Computed values

| formula | symmetry | theory | bulk elastic modulus [GPa] | measured |
|---|---|---|---|---|
| Sr7Ni2Pd15 | No. 164 | DFT-r2SCAN | 94 | - |
| Zn2V2O7 | No. 2 | DFT-r2SCAN | 100 | Zn2V2O7 (C2/c): bulk modulus 58 GPa (powder, synchrotron XRD under pressure) |